Task: estimate the HSE06@PBE result for AlIn₂P₂Sb in Imm2.
Answer: computed VBM–CBM gap 0.96 eV

Q: What does HSE06 give for a two-dimensional crystal of BiSnSbSe₄?
A: The computed VBM–CBM gap is 0.72 eV.

Q: What does HSEsol give for ordered Sc₀.₅In₀.₅N in R3̄m (at p = 2 GPa)?
A: The computed VBM–CBM gap is 3.06 eV.

Task: estimate the GW (G0W0@PBE) result for ordered Sc₀.₇₅Al₀.₂₅N in Cmmm.
Answer: computed VBM–CBM gap 1.00 eV

Q: What does HSE06@PBE give for GeSi₂O₆ in C2 (ε_biax = -0.5% in the (001) plane)?
A: The computed VBM–CBM gap is 6.51 eV.

Experiment gives unstrained BaTiO3 (tetragonal, P4mm) a band gap of 3.2 eV (approximate).
Q: What does r²SCAN give for orthorhombic perovskite BTO (ε_biax = +2.4% in the (100) plane)?
A: The computed VBM–CBM gap is 2.80 eV.

As measured, unstrained B (phase not stated) has a band gap of 1.55 eV (298 K).
Task: estimate the HSE06 result for alpha-B in R-3m (-2.4% biaxial strain in the (10-10) plane).
Answer: computed VBM–CBM gap 1.91 eV

When CuAlTe2 (I-42d) is measured, the band gap is 2.18 eV (single crystal, 80 K, absorption edge from transmission and reflection).
Task: estimate the r2SCAN+D3(BJ) result for copper aluminum telluride (CuAlTe₂) in P3m1.
Answer: computed VBM–CBM gap 0.00 eV

Q: What does HSE06 give for Hg₂Cd₄STe₅ in P3m1?
A: The computed VBM–CBM gap is 0.26 eV.

In the lab, Mg0.5Zn0.5O (alloy, P63mc) shows a band gap of 4.5 eV (film).
Q: What does HSE06@PBE give for ordered Mg₀.₅Zn₀.₅O in Pmma (ε_biax = +2% in the (100) plane)?
A: The computed VBM–CBM gap is 3.10 eV.

Task: estimate the GGA-PBE result for Ru6MoSi6 in P6/mmm (on the lattice of Ni6MoSi6).
Answer: computed VBM–CBM gap 0.00 eV

Task: estimate the rev-vdW-DF2 result for SnHfO₄ in P2₁/m (in the unit cell of HfTiO₄).
Answer: computed VBM–CBM gap 3.10 eV

Q: What does RPBE give for Ta₂F in Fmmm?
A: The computed VBM–CBM gap is 0.00 eV.

Task: estimate the LDA result for ordered Hf₀.₄Zr₀.₆O₂ in R3̄m (at p = 2 GPa).
Answer: computed VBM–CBM gap 3.38 eV

Q: What does PBE0 give for ordered CdS₀.₅Se₀.₅ in Pmn2₁?
A: The computed VBM–CBM gap is 2.42 eV.

Experiment gives unstrained BiSbSe2Te (phase not stated) a band gap of 0.3 eV (single crystal, approximate, bulk gap of topological insulator).
Q: What does GW (G0W0@PBE) give for BiSbSe2Te in R3m (+2.4% biaxial strain in the (0001) plane)?
A: The computed VBM–CBM gap is 0.51 eV.

Q: What does GGA-PBEsol give for GaAu₃Zn₃Sb in R3m?
A: The computed VBM–CBM gap is 0.00 eV.

Q: What does HSE06 give for ScGe₂SbTe₅ in P3m1?
A: The computed VBM–CBM gap is 0.64 eV.

Task: estimate the revPBE result for Y2Ga3Al3N8 in Pm.
Answer: computed VBM–CBM gap 2.32 eV

Task: estimate the GGA-PBEsol result for anti-PbCl2-type caesium sulfide.
Answer: computed VBM–CBM gap 2.23 eV

Task: estimate the r2SCAN+D3(BJ) result for MoTe₄Br in P1̄.
Answer: computed VBM–CBM gap 0.96 eV

As measured, Pd2LaAs2 (I4/mmm) has a band gap of 0 eV (ThCr2Si2 type, collapsed tetragonal, a metal, no gap).
Task: estimate the TPSS result for Pd₂LaAs₂ in I4/mmm.
Answer: computed VBM–CBM gap 0.00 eV

Q: What does GGA-PBE give for Mg3CTe in Pm-3m (+2.4% biaxial strain in the (001) plane)?
A: The computed VBM–CBM gap is 0.62 eV.

In experiments on AlGaO3 (alloy, R-3c), the band gap is 6.45 eV (film, XPS energy-loss onset).
Task: estimate the LDA result for AlGaO₃ in R3c.
Answer: computed VBM–CBM gap 3.46 eV

Q: What does HSE06@PBE give for ordered AlP₀.₅As₀.₅ in R3m (under biaxial strain of +1% in the (0001) plane, other dimensions fixed)?
A: The computed VBM–CBM gap is 2.12 eV.

Task: estimate the optB86b-vdW result for TiBa₂OF₆ in Cc.
Answer: computed VBM–CBM gap 3.90 eV

As measured, unstrained MoO3 (Pnma) has a band gap of 2.9 eV.
Task: estimate the LDA result for MoO3-II in P21/m (+0.5% uniaxial strain along [010]).
Answer: computed VBM–CBM gap 1.21 eV

Q: What does WC give for ordered Ta₀.₅Nb₀.₅N in P6̄m2 (uniaxial strain ε = -2% along [0001])?
A: The computed VBM–CBM gap is 0.00 eV.

Q: What does GW (G0W0@PBEsol) give for ScGaN2 in P-3m1?
A: The computed VBM–CBM gap is 1.44 eV.

Q: What does LDA (VWN) give for PdCo₂Fe in P4mm?
A: The computed VBM–CBM gap is 0.00 eV.

Q: What does HSE06 give for PbHfSrBaO₆ in F4̄3m?
A: The computed VBM–CBM gap is 4.08 eV.

Task: estimate the r²SCAN result for orthorhombic iridium monosilicide.
Answer: computed VBM–CBM gap 0.00 eV